Calculated properties

compound; space group; system; method; remark; result; expt.
Po1 Se2; C2/m; -; HSE06+D3; doubtful: the cell's symmetry or starting geometry may have kept it from a lower structure; calculated band gap 1.2 eV; -
Ba1 Ga1 Ge1; P-6m2; -; OFR2; -; formation energy -0.6 eV/atom; -
Ag3 Hf1 K1 Se4; P-43m; -; r²SCAN+D3(BJ)-ATM; -; static dielectric constant 6; -
Ca1 Mg1 Sr1 Te3; C2/c; -; PBEsol; -; formation energy -1.4 eV/atom; -
Hf2 S1 Se2 Sn1 Te3; P1; -; rVV10; -; mean distance from Te to its 3 nearest neighbours 2.963 Å; -
S2 Sn1 Te2 Zr1; P3m1; -; HSE06+D3(BJ); -; lowest optical phonon at the zone centre (negative if imaginary) 30.84 cm⁻¹; -
Al1 Ni2 Ru3; P3m1; -; PBEsol+SOC; -; calculated band gap 0.0 eV; -
Ac2 Al1 In1 Te4; Pm; -; PBEsol; -; volume 31 Å³/atom; -
Au1 Cl6 Hf1; P-1; -; MS0; doubtful: it includes the strain energy of another functional's geometry; formation energy -1.2 eV/atom; -
Ni1 O2 Rb2; I4/mmm; -; HSE06; -; "lattice constant a 4.190 Å; lattice constant c 13.20 Å; density 3.749 g/cm³; mean distance to the nearest neighbour 2.160 Å; mean distance from Rb to its 5 nearest neighbours 2.961 Å"; a = 4.166, c = 13.146 Å (diffraction structure determination)
Cd4 Mg1 Te5; R3m; -; PBEsol; -; lowest optical phonon at the zone centre (negative if imaginary) 20.40 cm⁻¹; -
Ce6 Ga2 N1 O1; Fm-3m; -; PBEsol; -; formation energy -1.1 eV/atom; -
Cd1 Sn1; Pm-3m; -; rVV10; -; calculated band gap 0.0 eV; -
P4 Ti1; C2/m; -; vdW-DF3-opt1; -; density of states within about 0.2 eV of the Fermi level 0.461 states/eV per atom; -
YPdP; P63/mmc; on the lattice of LaPdP; PBEsol; -; density of states within about 0.2 eV of the Fermi level 0.408 states/eV per atom; -
KTe; Pbam; on the lattice of RbTe; r²SCAN; -; calculated band gap 1.0 eV; -
In2ZrF6; C2/m; +1% uniaxial strain along [100]; PET-MAD-S 1.6 (machine-learned potential); -; volume 20 Å³/atom; -
MnSiO3; Pmma; -; rVV10; not the ground state; formation energy -2.2 eV/atom; MnSiO3 (P-1): formation enthalpy = -302.5 kcal/mol (298 K)
Hg3 S1 Se2; P3m1; P = 2 GPa; PET-OMat-S (machine-learned potential); -; lowest optical phonon at the zone centre (negative if imaginary) 16.66 cm⁻¹; -
CaInLiS3; C2/m; -; DD-r²SCANH+SOC; -; calculated band gap 2.9 eV; -
Ge2 Ni1 Y1 Zn1; I-4m2; -; HSE06; -; bulk modulus 109 GPa; -
Cd1 Hg1 S6 Zn4; P3m1; -; PBEsol; -; "elastic constant C13 47.31 GPa; elastic constant C33 137.2 GPa; elastic constant C44 21.42 GPa; Poisson's ratio (Hill average) 0.337; longitudinal speed of sound in a polycrystal 4.549 km/s; transverse speed of sound in a polycrystal 2.257 km/s"; -
Al1 As3 Ga2 In1 Sb1; Cm; (100) in-plane biaxial strain of -1%; PBEsol; -; volume 25 Å³/atom; -
Ba4 Bi1 Br1 Te2; I4/mmm; -; HSE06; -; "density 5.207 g/cm³; mean distance to the nearest neighbour 3.480 Å; lattice constant a 7.020 Å; lattice constant c 14.15 Å; mean distance from the Ba site to its 6 nearest neighbours 3.520 Å"; -
Ca1 Cd1 O1 S1; P63mc; -; MACE-MPA-0+D3(BJ) (machine-learned potential); -; "shear modulus (Hill average) 29.54 GPa; Young's modulus (Hill average) 77.97 GPa; elastic constant C11 113.6 GPa; elastic constant C12 52.65 GPa; elastic constant C13 48.49 GPa; elastic constant C33 122.1 GPa"; -
MgBe2ZnSe4; P-42m; -; PET-OMat-S (machine-learned potential); -; lowest optical phonon at the zone centre (negative if imaginary) 77.21 cm⁻¹; -
As1 Cu3 Se4; P-43m; -; r²SCAN; -; "density of states within about 0.4 eV of the Fermi level 0.437 states/eV per atom; highest zone-centre vibration of the computed cell 213.9 cm⁻¹"; -
Ga1 Hf1 Ir1 Ru1; F-43m; using the TiRuIrGa cell parameters; PBEsol+SOC; -; calculated band gap 0.0 eV; -
B1 Lu1 O3; Pmmn; -; r²SCAN; -; "shear modulus (Hill average) 44.98 GPa; Young's modulus (Hill average) 122.9 GPa; Poisson's ratio (Hill average) 0.366; longitudinal speed of sound in a polycrystal 5.666 km/s; transverse speed of sound in a polycrystal 2.606 km/s"; -
C1 Ge2 Pb2 Sn1; I-4m2; -; SevenNet-0 (machine-learned potential); doubtful: it relaxed to a cell whose proportions differ from the given one's by over 8%; volume 27 Å³/atom; -
monoclinic Nb6C5; -; -; HSE06; -; lowest optical phonon at the zone centre (negative if imaginary) 170.6 cm⁻¹; -
Ti2CN; Cmc21; -; PBEsol; doubtful; "electron-phonon coupling constant λ 1.174; electrons' mean free path at 300 K 1.280 nm"; -